DFT results

Pd4Au7(010) (space group P-1, No. 2), 9.7 Å thick film by PBEsol => surface formation energy 1.46 J/m²
BaAg5Zn2 (space group Immm, No. 71) by r2SCAN => volume per atom 21.1 Å3/atom
Sc3GaAlN5 (space group R3m, No. 160), P incorporated on the N sublattice (PN) (site 4 of 5), 1/20 substitution by TASK => calculated largest spacing between adjacent energy levels near the Fermi level 1.188 eV, calculated energy gap between occupied and unoccupied states 1.188 eV
zircon-type scandium vanadate, Bi incorporated on the Sc sublattice (Bi_Sc), 1/6 substitution by HSE06 => calculated largest spacing between adjacent energy levels near the Fermi level 3.367 eV, calculated energy gap between occupied and unoccupied states 3.367 eV; vs lab value: undoped ScVO4 (I41/amd): optical gap 3.49 eV (77 K, lowest band of the luminescence excitation spectrum)
In7P2As2Sb3 (space group P1, No. 1) by PBEsol => a-axis length 4.383 angstrom, b lattice parameter 9.806 angstrom, c 10.77 angstrom
AgZn2Ga(110) (space group P4/mmm, No. 123), 4.8 Å thick film by r2SCAN+D4+SOC (remark: doubtful) => work function 4.44 eV
Cd4HgSeTe4 (space group Cm, No. 8), neutral Hg-on-Cd antisite (HgCd) (next to 4 Te), relative to the pure elements, supercell of 30 atoms by r2SCAN => formation enthalpy 0.76 eV
Y3Pt12Sn (space group P4/mmm, No. 123), neutral interstitial Sn (Sn_i), 32-site supercell by r2SCAN => largest displacement of a host atom 1.008 angstrom
CdAl4SbAsP2Se (space group Pm, No. 6) by PBEsol => formation energy from the elements -0.41 eV per atom
Ga5AlN4As2 (space group Cm, No. 8), Sb incorporated on the N sublattice (SbN) (site 2 of 4), 1/12 substitution by r2SCAN => substitution energy 1.49 eV
LiBa2RuO6 (space group Fm-3m, No. 225) by SevenNet-0 (machine-learned potential) (remark: without LO-TO splitting) => maximum zone-center phonon frequency (no LO-TO splitting) 667 cm⁻¹
YbFe2Ge2(100) (space group I4/mmm, No. 139), 5.8 Å thick film by HSE06 (remark: doubtful: the result may owe much to the strain of another method's geometry) => total magnetic moment per atom 0.95 μB per atom